Computed values

formula & space group & case & lab value & theory & remark & result \\
\hline
ordered TiSi$_{0.5}$Ge$_{0.5}$ (010) surface & P$\bar{6}$m2 & 5.2 Å thick layer & - & PBEsol & - & surface formation energy 1.82 J/m2 \\
Ag3PS4 & Pmn21 & (100) surface, 15.1 Å film & - & LAK & doubtful: it includes the strain energy of another functional's geometry & surface formation energy 0.33 J/m2 \\
GaP (gallium phosphide) & I$\bar{4}$m2 & substitutional germanium on the phosphorus site, doped at 1 in 16, biaxially strained by +2.4% in the (001) plane & - & PBE & - & unit-cell parameter a 3.985 Å; unit-cell edge length c 5.422 Å; ⟨d⟩ from the doped site to its 4 NNs 2.447 Å; ΔV/V (per-atom volumes) 0.510 % \\
tetragonal BaTiO$_3$ & P4mm & neutral titanium monovacancy, 40 atoms/cell & - & PBE+U & - & total magnetization of the cell 3.998 μB; largest on-site spin moment 0.528 μB \\
normal spinel MgIn$_2$O$_4$ & - & - & - & r2SCAN & - & E$_{form}$ -2.13 eV/atom \\
Hf$_3$N$_4$ (hafnium nitride) & I4$_1$/amd & substitutional indium on the hafnium site (4-fold site), site fraction 1/12 & undoped Hf3N4 (cubic (c-Hf3N4), I-43d): band gap = 1.8 eV & PBE & doubtful: the moment doesn't fit the electron count, so bands are partly filled on this k-mesh & computed largest E$_g$ near the Fermi energy 1.155 eV; computed highest occupied to lowest unoccupied eigenvalue gap 0.000 eV \\
W2MoN3 & R32 & neutral B interstitial, 24-atom cell, from the pure elements & - & PBE & doubtful: it includes the strain energy of another functional's geometry & formation enthalpy 3.80 eV \\
η-AuSn$_4$ (001) surface & Ccce & 13.1 Å thick layer & - & r2SCAN & doubtful: it includes the strain energy of another functional's geometry & surface formation energy 0.49 J/m2 \\
BaCdSbF & P4/nmm & - & volume = 25.53 Å³/atom (200 K, diffraction) & PBE & - & cell volume per atom 26.6 Å³/atom \\
Zn2HfZrO6 & R3 & - & - & PBEsol & - & alloy formation enthalpy from the R3c parent compounds ZnZrO$_3$ and ZnHfO$_3$ 0.428 meV/atom \\
GaAlO$_3$ (gallium aluminum oxide) & R3c & - & - & SevenNet-0+D3(BJ) (machine-learned potential) & - & E$_{form}$ -2.54 eV/atom \\
CuPt-type In$_{0.5}$Al$_{0.5}$P & - & substitutional germanium on the indium site, site fraction 1/7 & - & AM05 & doubtful: it includes the strain energy of another functional's geometry & energy of substitution 1.03 eV \\
GeSSe & P-3m1 & neutral S-on-Ge antisite (next to 6 Se), 54-atom cell & - & r2SCAN & - & D(E) averaged from about 0.4 eV below to about 0.4 eV above E$_F$ 0.140 states/eV per atom \\
GaAl$_3$B$_2$As$_6$ & Cm & neutral boron monovacancy (site 2 of 2), 36 atoms/cell & - & PBE & - & computed largest E$_g$ near the Fermi energy 0.581 eV; computed highest occupied to lowest unoccupied eigenvalue gap 0.000 eV \\
YNi$_2$Si$_2$ (yttrium nickel silicide) & I4/mmm & (100) facet, 5.9 Å thick layer & - & PBE & doubtful: it includes the strain energy of another functional's geometry & surface formation energy 1.81 J/m2 \\
ordered In$_{0.75}$Ga$_{0.25}$Se & Pm & nanosheet, 1 layer thick & - & optB88-vdW & - & cleavage energy E$_{cl}$ 0.32 J/m2 \\
ordered CdS$_{0.75}$Se$_{0.25}$ (11$\bar{2}$0) surface & P3m1 & 10.6 Å thick layer & - & PBE & - & surface formation energy 0.29 J/m2 \\
Ti4CN3 & R-3m & neutral C vacancy, 32-atom cell & - & optB86b-vdW & - & D(E) averaged from about 0.4 eV below to about 0.4 eV above E$_F$ 0.403 states/eV per atom \\
6H-ZnS & - & - & band gap = 3.84 eV (6H) & r2SCAN+D3(BJ) & - & computed largest E$_g$ near the Fermi energy 2.798 eV; computed highest occupied to lowest unoccupied eigenvalue gap 2.798 eV \\
Al$_4$P$_2$AsSb (11$\bar{2}$0) surface & R3m & 6.0 Å thick layer & - & PBEsol & - & average nearest-neighbour interatomic distance 2.397 Å; extent of the slab's atomic coordinates along the surface normal 4.967 Å; closest atom–atom distance 2.322 Å \\
Cu & Fm-3m & (111) surface, 16.8 Å film & Cu (Fm-3m): mean surface energy = 1.78 J/m² & PBE+D3 & doubtful: it includes the strain energy of another functional's geometry & surface formation energy 2.07 J/m2 \\
AuGa & Pnma & (001) surface, 6.3 Å film & - & rVV10 & doubtful: it includes the strain energy of another functional's geometry & surface formation energy 0.88 J/m2 \\
TaNbN2 & P-6m2 & (11-20) surface, 5.8 Å film & - & r2SCAN & doubtful: it includes the strain energy of another functional's geometry & surface formation energy 3.28 J/m2 \\
intermetallic MnCoPd$_2$ & Pmmm & - & - & PET-OMat-S (machine-learned potential) & - & E$_{form}$ -0.06 eV/atom \\
ZnGeO$_3$ ilmenite (11$\bar{2}$0) surface & - & 5.0 Å thick layer & - & LDA & doubtful: it includes the strain energy of another functional's geometry & surface formation energy 1.48 J/m2 \\
ordered ScAs$_{0.75}$P$_{0.25}$ & Pm$\bar{3}$m & - & - & PET-OMat-S (machine-learned potential) & - & G$_H$ 52.79 GPa; VRH Young's modulus 131.1 GPa; maximum zone-centre phonon frequency ω$_{max}$ of the modelled cell 250.9 cm-1; alloy formation enthalpy from the Fm$\bar{3}$m parent compounds ScAs and ScP 9.204 meV/atom; Voigt-Reuss-Hill Poisson ratio ν$_{VRH}$ 0.242; longitudinal wave speed c$_L$ in a polycrystal 5.889 km s⁻¹ \\
GaAl$_2$PAs$_2$ & P3m1 & - & - & PET-OMat-S (machine-learned potential) & - & cell volume per atom 22.7 Å³/atom \\
Si$_2$CGe (100) surface & Pmn2$_1$ & 10.1 Å thick layer & - & PBE & - & EA 4.55 eV \\
GaAl$_2$F$_9$ (gallium aluminum fluoride) & Cmmm & substitutional sulfur on the fluorine site (site 4 of 4), site fraction 1/18 & - & r2SCAN & - & total magnetization of the cell 1 μB; largest on-site spin moment 0.564 μB \\
Ga4Al4P7As & P3m1 & neutral Ga-on-Al antisite (site 1 of 4), 48-atom cell, from the pure elements & - & LDA & doubtful: it includes the strain energy of another functional's geometry & formation enthalpy 0.47 eV \\
MnCr2O4 & I41md & Pd substituting for Cr, 1 in 8 & - & vdW-DF-cx & - & total magnetization of the cell 2 μB; largest on-site spin moment 4.092 μB \\
Pt3Se2S4 & - & sheet & - & PW91 & doubtful: it includes the strain energy of another functional's geometry & E$_{form}$ -0.38 eV/atom \\